{"formula": "ScTiCo₂", "sg": "Cmmm", "xc": "GGA-PBEsol", "volume per atom [Å3/atom]": 13.7}
{"formula": "Ti₂CuIn", "sg": "P4/mmm", "xc": "SevenNet-l3i5 (machine-learned potential)", "volume per atom [Å3/atom]": 16.8}
{"formula": "SrCu₂Ga", "sg": "C2/m", "xc": "r2SCAN+SOC", "volume per atom [Å3/atom]": 20.7, "observed": "SrCu2Ga (R-3m): volume 20.96 Å³/atom (diffraction)"}
{"formula": "Au₃InSnBi", "sg": "R3", "xc": "HSE", "volume per atom [Å3/atom]": 23.4}
{"formula": "NiCo4", "sg": "I4/m", "xc": "r2SCAN+rVV10", "volume per atom [Å3/atom]": 10.6}
{"formula": "Hf₃Zn₂In", "sg": "P4/mmm", "xc": "HSE", "volume per atom [Å3/atom]": 19.2}
{"formula": "Mg₄ZnO₅", "sg": "R3̄m", "xc": "rigid-ion Morse (force field)", "volume per atom [Å3/atom]": 9.4}
{"formula": "Ag₅Cu", "sg": "P4/mmm", "xc": "PET-OMAD-S (machine-learned potential)", "volume per atom [Å3/atom]": 15.7}